DFT results

DFT-HSE06 run on S8 Sn1 Sr6 (Fm-3m, no. 225) finished: calculated energy band gap = 2.12 eV
rSCAN run on F4 Li1 Mg1 Tl1 (I4mm, no. 107) finished: calculated direct band gap = 4.007 eV
DFT-PBEsol run on Ag6 Se6 Te1 (R-3m, no. 166) finished: N(E) within ~0.4 eV of E_F = 0.423 states/eV per atom
DFT-r2SCAN run on Ag1 Be1 Na1 Se4 Si1 (I-4, no. 82), -0.8% uniaxial strain along [110] finished: atomic volume = 22.9 A^3/atom
DFT-HSE06 run on Au1 Ga1 Se2 (I-42d, no. 122) finished: calculated energy band gap = 0.23 eV
DFT-r2SCAN run on Al5 As4 Bi3 In2 (R3m, no. 160), -1.6% uniaxial strain along [1-100] finished: min. optical phonon freq. at Γ (imag. as negative) = 17.03 cm⁻¹
DFT-PBEsol run on Ca1 Cd2 Hg2 S5 (Imm2, no. 44) finished: bulk modulus = 56 GPa
DFT-PBEsol run on LiCuHgSnS4 (I-4) (remark: without LO-TO splitting) finished: top zone-centre optical mode = 383 cm⁻¹
BEEF-vdW run on Al1 Ir1 Rh1 Sc1 (I-4m2, no. 119) finished: atomic volume = 15.3 A^3/atom
DFT-PBEsol run on Li2 Ra1 Se4 Si1 (I-42m, no. 121) finished: C13 = 24.90 GPa, C33 = 48.34 GPa, C44 = 16.02 GPa, Poisson's ratio (Voigt–Reuss–Hill average) = 0.294, v_L (polycrystal) = 3.558 km/s, transverse sound velocity v_t of the polycrystalline aggregate = 1.922 km/s
DFT-PBEsol run on Ag1 O2 S2 V1 Zn1 (C2, no. 5) (remark: doubtful) finished: bulk modulus = 16 GPa
DFT-PBEsol run on Ba2RuAlO6 (Fm-3m), +1.5% shear strain between [110] and [001] (remark: not the ground state; without LO-TO splitting) finished: top zone-centre optical mode = 722 cm⁻¹
PBEsol+DMFT run on Au1 Nb2 V1 (Ama2, no. 40) finished: long-time d-shell moment in the paramagnet (maximum over sites) = 0.892 μ_B, maximum short-time (τ = 0) d-shell moment = 2.085 μ_B, mass enhancement m*/m = 1.532
DFT-PBEsol run on Al1 Te3 Y1 (P2_1/m, no. 11) finished: calculated energy band gap = 0.94 eV
DFT (LDA) run on 1T-TaS2 (P-3m1, no. 164), -1.2% biaxial strain in the (0001) plane finished: N(E) within ~0.2 eV of E_F = 0.416 states/eV per atom, avg. Fermi velocity v_F = 6.203 10⁵ m/s, elastic strain energy = 3.430 meV atom⁻¹, avg. in-plane stress (+ = tension) = -2.895 GPa
HSE06+BSE run on In2 O5 Sr2 (C2/m, no. 12) finished: RI at 589 nm (incl. excitons) = 2.170
optB86b-vdW run on Cl6 Cs2 Pb1 (P-3m1, no. 164) finished: electron effective mass = 0.60 m0
DFT-PBEsol run on Al2TaC3 (P-3m1), +2% biaxial strain in the (10-10) plane finished: N(E) within ~0.2 eV of E_F = 0.291 states/eV per atom, elastic strain energy = 10.98 meV atom⁻¹, avg. in-plane stress (+ = tension) = 8.498 GPa
DFT-PBEsol run on Bi1 La1 O2 S1 (P2_1/m, no. 11) (remark: doubtful) finished: hole conductivity effective mass (directional harmonic mean) = 1.310 m0
revPBE0 run on Ag1 Cl6 Mn1 Sc1 (P312, no. 149) finished: atomic volume = 25.7 A^3/atom
PET-OMAD-S (machine-learned potential) run on ordered Ge0.5SiSn0.5PbC2 (P1, no. 1) finished: bulk modulus = 118 GPa
DFT-PBEsol run on Ru1 Si1 Y2 (P4/mmm, no. 123) finished: formation energy per atom = -0.46 eV atom⁻¹
r2SCAN+rVV10 run on Au8 Cr1 Zr1 (P4/m, no. 83) finished: net magnetization = 0.35 μB/atom
DFT-r2SCAN run on Mo2 Ru1 (Cmme, no. 67), on the lattice of Mo2Ag finished: N(E) within ~0.2 eV of E_F = 1.187 states/eV per atom, unscreened plasma energy averaged over polarisation directions = 5.845 eV, ρ × λ (directional average) = 7.091 10⁻¹⁶ Ω m²
DFT-PBEsol run on Cl2 Hg1 O2 Sn1 Sr1 (Cm, no. 8) finished: bulk modulus = 39 GPa
DFT-r2SCAN run on Hf1 Na1 S2 (R-3m, no. 166) finished: formation energy per atom = -1.70 eV atom⁻¹
DFT-PBEsol run on Rh2 Ta1 Zn1 (Pmmm, no. 47) finished: atomic volume = 14.4 A^3/atom
DFT-r2SCAN run on ordered Hg0.25Zn0.75S0.75Te0.25 (P3m1, no. 156) finished: atomic volume = 23.0 A^3/atom
DFT-PBEsol run on Al2 As1 B1 P2 (I-4m2, no. 119), +2% uniaxial strain along [100], other dimensions held finished: elastic strain energy = 3.740 meV atom⁻¹, uniaxial stress (tension positive) = 3.313 GPa
DFT-PBEsol run on Ag1 Cu1 S4 Tl2 (I-42m, no. 121), +1.2% biaxial strain in the (001) plane finished: elastic strain energy = 1.034 meV atom⁻¹, avg. in-plane stress (+ = tension) = 0.571 GPa
SCAN+rVV10 run on B6 Nb2 W1 (R-3m, no. 166) finished: atomic volume = 9.0 A^3/atom
DFT-HSE06 run on AlB2-type CrB2, +0.75% shear strain between [1-100] and [11-20] finished: N(E) within ~0.2 eV of E_F = 0.172 states/eV per atom, spin polarization near the Fermi level = 6.75 %, largest on-site spin moment = 2.475 μ_B, elastic strain energy = 0.391 meV atom⁻¹, τ = 2.084 GPa; vs expt.: CrB2 (P6/mmm): ordered moment = 0.5 μB (for Cr, in a cycloidal order, by neutron scattering, on a very thin sample)